Formula & Symmetry & experiment & Theory & Volume [A^3/atom] \\
\hline
Na₂InBO₄ & No. 82 & - & r2SCAN meta-GGA & 11.8 \\
Sn₂GeTe₃ & No. 156 & - & r2SCAN meta-GGA & 31.2 \\
LiPdBe4 & F-43m & - & r2SCAN meta-GGA & 9.6 \\
cubic PbZrO3 & Pm-3m & PbZrO3 (Pbam): volume 14.25 Å³/atom (300 K, diffraction) & r2SCANh & 14.3 \\